DFT results

With r²SCAN+U, we obtain for the calcium chromium tantalum oxide Ca12Cr11TaO48 [C222] a theoretical Eg of 0.14 eV.
With HSE06, we obtain for LiBiO2(OH)2 [P1] a theoretical Eg of 2.86 eV.
Calculations on the lithium niobium oxide Li3Nb6O11 [P-3m1] with r²SCAN yield a theoretical Eg of 0.00 eV.
With r²SCAN, we obtain for the calcium titanium nitride CaTiN2 [Cmc21] a theoretical Eg of 2.15 eV.
Calculations on the scandium indium phosphide ScIn3P4 [P63mc] with G0W0 with spin-orbit coupling yield a theoretical Eg of 2.41 eV.
With HSE06, we obtain for Ag3SiO4 [R3c] a theoretical Eg of 0.00 eV.
With HSE06, we obtain for Al2ZrTe4 [R3m] a theoretical Eg of 0.00 eV.
Calculations on the rubidium magnesium aluminum sulfide RbMgAlS3 [C2221] with HSE06 yield a theoretical Eg of 4.25 eV.
With HSE06, we obtain for MnIn16GeAs6Se36 [P1] a theoretical Eg of 1.20 eV.
Calculations on the molybdenum nickel phosphide Mo8NiP3 [P1] with r²SCAN yield a theoretical Eg of 0.00 eV.
Calculations on KCa23BiZr3O32 [Amm2] with r²SCAN0 yield a theoretical Eg of 5.15 eV.
With r²SCAN+rVV10, we obtain for the bismuth ruthenium oxide BiRu3O9 [R-3] a theoretical Eg of 0.85 eV.
Calculations on the cadmium zinc telluride Cd4ZnTe5 [R3m] with HSE06+D3 yield a theoretical Eg of 1.68 eV. In the lab, Cd4ZnTe5 (alloy, F-43m) shows a band gap of 1.57 eV (300 K, optical transmission cut-on).
Calculations on the mercury beryllium bromide HgBe3Br6 [R-3] with HSE06 yield a theoretical Eg of 3.76 eV.
With r²SCANh, we obtain for the calcium zinc beryllium oxide Ca15Zn4BeO20 [P1] a theoretical Eg of 4.46 eV.
With r²SCAN, we obtain for KAgHgGeS4 [I-4] a theoretical Eg of 0.69 eV.
Calculations on Ca3Au4(BF4)2F24 [P3] with r²SCAN+rVV10 yield a theoretical Eg of 2.55 eV.
With HSE06, we obtain for the bismuth magnesium telluride Bi2Mg8Te5 [I-4m2] a theoretical Eg of 1.49 eV.
With HSE06, we obtain for the strontium lanthanum tantalum oxide Sr2LaTaO6 [Pc] a theoretical Eg of 5.76 eV.
Calculations on Si2O3S [C2/m] with HSE06 yield a theoretical Eg of 6.11 eV.
Calculations on Sc2Hf3Ir3Cu2Sn2Sb3 [Imm2] with HSE06 yield a theoretical Eg of 0.75 eV.
With HSE06, we obtain for the indium gallium arsenide InGa15As16 [P3m1] a theoretical Eg of 1.21 eV.
Calculations on the nickel manganese oxide Ni27MnO28 [C2/m] with r²SCANh yield a theoretical Eg of 3.17 eV.
With HSE06, we obtain for the nickel hafnium fluoride NiHfF7 [P21] a theoretical Eg of 3.11 eV.
Calculations on Rh2(TeO3)3 [Pnma] with HSE06 yield a theoretical Eg of 2.79 eV.
With DD-r²SCANH with spin-orbit coupling, we obtain for cubic antiperovskite Sr3BiN a theoretical Eg of 0.83 eV. Measurements on it find a band gap of 0.89 eV (powder, diffuse reflectance).
With r²SCAN, we obtain for intermetallic La3Ru [Pnma] a theoretical Eg of 0.00 eV.
Calculations on the barium gold oxide BaAu2O2 [I41/amd] with HSE06 yield a theoretical Eg of 2.52 eV.
Calculations on In2SeS [P3m1] with HSE06 yield a theoretical Eg of 1.05 eV.
With r²SCAN, we obtain for the scandium vanadium carbide Sc9V6C14 [C2/m] a theoretical Eg of 0.00 eV.
With r²SCAN+rVV10, we obtain for Sc16O15 [R-3m] a theoretical Eg of 0.00 eV.
Calculations on the rubidium sodium indium arsenide Rb2NaInAs2 [Ibam] with HSE06 yield a theoretical Eg of 1.34 eV.